Computed values

SbSiTe3 [R-3] was studied in DD-RSH-CAM with spin-orbit coupling, where its calculated bandgap equals 0.89 eV. Experimentally, SbSiTe3 (R-3) has a band gap of 0.6 eV (powder, optical absorption edge).
Within DFT-r2SCAN, α-ThSi2-type lanthanum digermanide(107) is found to have an E_surf of 0.65 J/m2.
AcN [P63mc] was studied in Boltzmann equation in r2SCAN+rVV10, where its r2SCAN BTE coherent share of κ_lat at 300 K equals 0.26 %, its κ_L anisotropy (max/min) at 300 K from the r²SCAN phonon BTE equals 1.34, its minimum principal component of κ_ph(300 K) from the BTE at the r²SCAN level equals 19.93 W m⁻¹ K⁻¹, its mean relative phonon linewidth at 300 K (BTE, r2SCAN) equals 0.89 %, its average lattice thermal conductivity at 300 K from the Boltzmann transport equation with r2SCAN equals 22.19 W m⁻¹ K⁻¹ and its average lattice thermal conductivity at 300 K for a grain size of 20 nm (r2SCAN+rVV10) equals 6.66 W m⁻¹ K⁻¹.
Within TASK, TbVO4 [I41/amd] (remark: 4f levels left out) is found to have a calculated bandgap of 3.84 eV.
β-gallium sesquiselenide [Cc] was studied in DFT-HSE06, where its calculated bandgap equals 2.11 eV. Experiment gives it a band gap of 2.04 eV (β, 77 K, indirect, electroabsorption).
Within HSE06+D3, Na3As-type tripotassium antimonide is found to have an enthalpy of formation of -0.51 eV/atom. As measured, K3Sb (P63/mmc) has a formation enthalpy of -188 kJ/mol (hexagonal DO18, 298 K).
Within DFT-r2SCAN, Mo2VTi2 [I4mm] is found to have an atomic volume of 15.5 Å³/atom.
InGaSe3 [P61] was studied in r2SCAN+rVV10, where its calculated Kane energy at the minimum direct band gap equals 1.98 eV.
Within Boltzmann transport in two models of scattering (r2SCAN's bands fitted to HSE06's, with spin-orbit coupling), InSbTe3 [R3m] (temperature: 300, bands: hse06, doping: 19) is found to have a two-signed Seebeck coefficient at 300 K of 0.0 uV/K.
Within DFT-r2SCAN, Ti8C4N3 [C2/m] is found to have an enthalpy of formation of -1.38 eV/atom.
GaInAg2Te4 [I-4] was studied in DFT-HSE06, where its lattice thermal conductivity along the a axis at 300 K from the Boltzmann transport equation with HSE06 equals 2.03 W m⁻¹ K⁻¹, its lattice thermal conductivity along the b axis at 300 K from the Boltzmann transport equation with HSE06 equals 2.03 W m⁻¹ K⁻¹, its c-axis κ_l at T = 300 K obtained by solving the BTE at the HSE06 level equals 2.01 W m⁻¹ K⁻¹, its thermal-conductivity-weighted median phonon mean free path at 300 K from HSE06 BTE calculations equals 140.4 nm, its Tr(κ_L)/3 of the isotope-pure crystal at 300 K from the phonon Boltzmann equation with HSE06 equals 2.03 W m⁻¹ K⁻¹ and its relative weight of the four-phonon channel in the scattering of phonons that carry heat, from HSE06-based Boltzmann transport at 300 K equals 20.9 %.
B4 magnesium selenide (temperature: 300, mass of: Se, mass: 127.6) was studied in Boltzmann equation in the hybrid HSE06, with Se's mass set to 127.6, where its κ_C/(κ_P + κ_C) at T = 300 K (phonon BTE, HSE06, mass substitution on one element) equals 0.17 %, its Γ_4ph/Γ_total of heat-carrying modes (300 K, BTE, HSE06, modified mass for one element) equals 17.5 %, its median mean free path for heat conduction at 300 K from the phonon Boltzmann equation with HSE06 and a modified mass for one element equals 90.5 nm, its a-axis lattice thermal conductivity at 300 K (BTE, HSE06, atomic mass of one element modified) equals 20.15 W m⁻¹ K⁻¹, its b-axis lattice thermal conductivity κ_lat at 300 K with mass substitution on one element (HSE06, phonon BTE) equals 20.15 W m⁻¹ K⁻¹ and its lattice thermal conductivity along the c axis at 300 K (BTE, HSE06) with the atomic mass of one element altered equals 24.88 W m⁻¹ K⁻¹.
Be2MgTe3 [Cc] was studied in r2SCAN+rVV10, where its enthalpy of formation equals -0.61 eV/atom.
Within DFT-HSE06, Cr3GaMg2S8 [R-3m] (temperature: 300) (remark: without scattering by spins) is found to have a largest eigenvalue of the κ_l tensor at 300 K (HSE06 + BTE) of 11.41 W m⁻¹ K⁻¹, a Tr(κ_L)/3 of the isotope-pure crystal at 300 K from the phonon Boltzmann equation with HSE06 of 11.29 W m⁻¹ K⁻¹, a lattice thermal conductivity along the a axis at 300 K from the Boltzmann transport equation with HSE06 of 11.41 W m⁻¹ K⁻¹, a lattice thermal conductivity along the b axis at 300 K from the Boltzmann transport equation with HSE06 of 11.41 W m⁻¹ K⁻¹ and a c-axis κ_l at T = 300 K obtained by solving the BTE at the HSE06 level of 10.67 W m⁻¹ K⁻¹.
Within DFT-r2SCAN, face-centered cubic iridium(111) is found to have an E_surf of 2.53 J/m2.
Within DFT-r2SCAN, marcasite-type ruthenium diantimonide [Pnnm] is found to have a G-modulus of 88 GPa and an elastic modulus of 215 GPa.
Within r2SCAN+U, Zn5O2(AsO4)2 [P-1] is found to have a G-modulus of 36 GPa and an elastic modulus of 92 GPa.
Within DFT-r2SCAN, Zr4PdGa [I422] is found to have an atomic volume of 20.2 Å³/atom.
Within HSE06, on the structure from r2SCAN, NiSb2O4 [P42/mbc] is found to have a high-frequency dielectric constant ε_∞ of 4.57.
Within DFT-r2SCAN, InZr4N [P2/m] is found to have a magnetic moment of 0.00 μB/atom.
Within r2SCAN+U, TaCuO3F [P-1] is found to have a magnetic moment of 0.00 μB/atom.
potassium hexachlorotantalate(V) [C2/c] was studied in r2SCAN+rVV10, where its enthalpy of formation equals -1.86 eV/atom.
InBiSe(201) [Pnma] was studied in r2SCAN+rVV10, where its E_surf equals 0.57 J/m2.
Within DFT-r2SCAN, Al4RaO7 [Pnma] is found to have a compression modulus of 58 GPa.